First-principles data

C6H5ClN2 [P-1] was studied in r²SCAN+D3(BJ), where its unit cell dimension a equals 6.359 angstrom, its b equals 7.324 angstrom, its c-axis length equals 8.116 angstrom, its density equals 1.475 g cm⁻³ and its nearest-neighbor distance averaged over all atoms equals 1.171 angstrom. In experiments on it, a = 6.617, b = 7.655, c = 8.35 Å (single crystal, 123 K, single-crystal X-ray diffraction, on the paper's own axes).
Zr3SSe3Te2 [P3m1] (-2.4% biaxial strain in the (0001) plane) was studied in r²SCAN+D3(BJ), where its ε⊥ (normal to the (0001) plane) equals 1.128 %.